Simulation summary

Formula, Symmetry, System, Functional, Remark, Largest spin moment on one atom [μB], experiment
K2CuVSe4, Fddd, "(100) surface, 5.5 Å film", HISS, -, 2.109, -
vanadium(IV) oxide, -, "(110) film, with a thickness of about 13 Å", DFT-HSE06, -, 1.157, -
tetragonal Mn2 Ta3 W1, P4/mmm, "(101) slab, 11.7 Å thin film", SOGGA, doubtful: the result may owe much to the strain of another method's geometry, 3.637, -
rhombohedral Ba1 Fe2 O8 P2, R-3, -, GAM, -, 3.613, "ordered moment 5 μB (for Fe, powder neutron diffraction)"